Calculated properties

- Nb2S (space group P4/nmm, #129), +3% strain applied along the [110] axis: rev-vdW-DF2 near-Fermi-level density of states (DOS, window half-width ≈ 0.2 eV) 0.640 states/eV per atom, E_strain 10.49 meV/atom, σ (uniaxial, tension positive) 6.895 GPa
- ZrIrZnIn (space group F-43m, #216), +2% strain applied along the [110] axis: PET-OMat-S (machine-learned potential) (remark: without LO-TO splitting) ω_max(Γ) 192 cm⁻¹
- Cs3Ag2Cl2Br3 (space group I4/mmm), -2% uniaxial strain along [110]: rev-vdW-DF2 V/N 36.9 A^3/atom
- Cd2ICl3 (space group Cm, #8): r2SCAN+rVV10 V/N 28.1 A^3/atom
- MoP (space group P-6m2), +2.4% uniaxial strain along [1-100]: r2SCAN+SOC V/N 14.6 A^3/atom; vs experimental value: unstrained MoP (P-6m2): volume = 14.35 Å³/atom (diffraction)
- Y4VP2Se (space group P2/m, #10): r²SCAN near-Fermi-level density of states (DOS, window half-width ≈ 0.2 eV) 0.439 states/eV per atom, spin polarisation in the vicinity of the Fermi level 22.83 %, maximum local spin moment 3.334 Bohr magnetons
- TiTaGaC (space group P-3m1, #164): HISS calculated band-gap energy 0.00 eV
- In2SiO (space group I-42d, #122): r²SCAN lowest ω_opt(Γ) (< 0 if imaginary) 63.61 cm⁻¹
- La3Ga (space group I4/mmm, #139): BEEF-vdW enthalpy of formation -0.25 eV/atom
- Pb5Se4Te (space group C2/m, #12): HSE06 calculated smallest direct gap 0.884 eV
- Na2CuAg3Cl6 (space group C2), -2.4% biaxial strain in the (100) plane: HSE06 calculated smallest direct gap 2.720 eV
- Na2ZnO2 (space group I4/mmm, #139): PBEsol elastic tensor component C33 171.5 GPa, elastic tensor component C44 11.58 GPa, Poisson's ratio from the Hill-averaged bulk and shear moduli 0.297, polycrystalline longitudinal sound velocity 4.879 km s⁻¹, polycrystalline transverse sound velocity 2.620 km s⁻¹, θD from elastic constants 358.8 K
- VMoS4 (space group Pm, #6): LAK near-Fermi-level density of states (DOS, window half-width ≈ 0.2 eV) 0.425 states/eV per atom
- TiRuCN (space group P-3m1, #164): optB88-vdW near-Fermi-level density of states (DOS, window half-width ≈ 0.2 eV) 0.673 states/eV per atom
- LiSb3O4I2 (space group Amm2): r²SCAN lowest ω_opt(Γ) (< 0 if imaginary) 43.18 cm⁻¹, one-third of the trace of the high-frequency dielectric tensor 6.756, directionally averaged long-wavelength refractive index 2.599
- Fe3NiB2 (space group Fmm2, #42): r²SCAN enthalpy of formation -0.23 eV/atom
- BiInSb2Se6 (space group Cm, #8): rVV10 V/N 28.4 A^3/atom
- wolframite-type magnesium molybdate: HSE06 calculated band-gap energy 3.95 eV; vs experimental value: MgMoO4 (C2/m): optical gap = 4.97 eV (the energy at which the edge's Urbach tails converge, from 100 to 500 K, by optical absorption, on a single crystal)
- RbMg4Sb3 (space group P4/mmm, #123), at a pressure of 2 GPa: HSE06 V/N 29.1 A^3/atom
- Au3TaSe2Te2 (space group Cmm2): GW (G0W0@r2SCAN) calculated band-gap energy 1.35 eV
- Al4N3P (space group P-43m): PBEsol bulk modulus B0 156 GPa
- Ta3Mn3Ir3Al2Tl (space group Imm2, #44): r²SCAN V/N 14.6 A^3/atom
- AgC4N3 (space group Ima2): GAM (remark: doubtful: it includes the strain energy of another functional's geometry) enthalpy of formation 0.38 eV/atom
- Cd2HgZnSe4 (space group Cm), -1.6% biaxial strain in the (001) plane: PET-OMat-S (machine-learned potential) V/N 28.0 A^3/atom